Computed values

SevenNet-0 (machine-learned potential) run on Sn₂Ge₃Pb₃ (Pm, #6) (remark: without LO-TO splitting) finished: highest zone-center phonon = 190 cm-1
DFT-PBE run on ordered Ge₀.₁₂₅Si₀.₈₇₅ (R3, #146) finished: lowest optical phonon at the zone centre (negative if imaginary) = 124.9 cm⁻¹
DFT-r2SCAN run on P₂Pb₂O₇ (Fd3̄m, #227) finished: density = 7.899 g/cm³, mean distance to the nearest neighbour = 1.939 Å, lattice constant a = 9.965 Å, mean distance from the P site to its 6 nearest neighbours = 1.857 Å [observed: P2Pb2O7 (P-1): density 6.52 g/cm³]
DFT-r2SCAN run on Y₃Sc₄N₇ (Cm, #8), (001) plane strained biaxially by -2% finished: volume = 12.5 Å³/atom
SCAN run on C15 ThRu₂, (001) in-plane biaxial strain of +2%, no out-of-plane cell relaxation finished: calculated band gap = 0.00 eV [observed: unstrained ThRu2 (Fd-3m): band gap 0 eV (a metal, no gap)]
DFT-PBEsol run on MoSeTe, sheet, biaxial strain ε∥ = +1.2% (remark: without LO-TO splitting) finished: highest zone-center phonon = 323 cm-1
DFT-PBEsol run on Na₃BrI₂ (P3̄m1, #164), (0001) plane strained biaxially by +2% finished: energy relative to the unstrained cell = 2.112 meV/atom, mean in-plane stress, positive in tension = 0.548 GPa
PBE0@PBE run on ZnSiN₂ (R3m, #160), (0001) plane strained biaxially by +0.5% finished: calculated smallest direct gap = 2.702 eV
HSEsol run on cubic perovskite AgTaO₃, (001) plane strained biaxially by +3% finished: calculated smallest direct gap = 3.343 eV
revPBE run on ordered Mo₀.₅W₀.₅AlN₂ (P3m1, #156) finished: density of states within about 0.4 eV of the Fermi level = 0.587 states/eV per atom
RPBE run on Tl3AsSe2S (Cm), +2.25% biaxial strain in the (001) plane finished: volume = 37.2 Å³/atom
DFT-PBE run on Nb2Co3Ag (R-3m) (remark: doubtful) finished: lattice constant c = 12.60 Å
DFT-r2SCAN run on cubic Pt₃Al finished: density of states within about 0.2 eV of the Fermi level = 0.635 states/eV per atom, mean Fermi velocity = 4.049 10⁵ m/s
SevenNet-0 (machine-learned potential) run on Ag₂Se (Cmce, #64) finished: volume = 21.4 Å³/atom [observed: Ag2Se (P212121): volume 19.80 Å³/atom (diffraction)]
revPBE run on Sc₂InYN₄ (P2/m, #10) (remark: doubtful: it includes the strain energy of another functional's geometry) finished: formation energy = -1.10 eV/atom
DFT-PBE run on WMn (R-3m) (remark: not the ground state) finished: volume = 14.2 Å³/atom
DFT-PBEsol run on TiSi (Cmmm, #65), under 7.5 GPa (remark: without LO-TO splitting) finished: highest zone-center phonon = 394 cm-1
DFT (LDA) run on NaCuTe (P4/nmm, #129) finished: formation energy = -0.43 eV/atom
rev-vdW-DF2 run on MoSTe (R3m) (remark: without LO-TO splitting) finished: highest zone-center phonon = 399 cm-1
DFT-PBEsol run on In₂CrO₆ (P3̄1m, #162), uniaxial [0001] strain of -3% (remark: without LO-TO splitting) finished: highest zone-center phonon = 749 cm-1
DFT-PBE run on Cu₂NF (P4̄m2, #115) finished: formation energy = -0.11 eV/atom
LAK run on ordered GaP₀.₅Sb₀.₅ (P4̄m2, #115), (001) plane strained biaxially by +1.5% (remark: doubtful: the result may have an error that comes from the set-up or the analysis) finished: lowest optical phonon at the zone centre (negative if imaginary) = 135.3 cm⁻¹
DFT-PBE run on Cd3Zn3P4 (P-42m) finished: calculated band gap = 0.00 eV [observed: Zn1.5Cd1.5P2 (alloy, P42/nmc): band gap 1.06 eV (film, 300 K)]
vdW-DF run on ordered In₀.₇₅Ga₀.₂₅Te (I422, #97), (001) plane strained biaxially by +2.25% finished: calculated band gap = 0.66 eV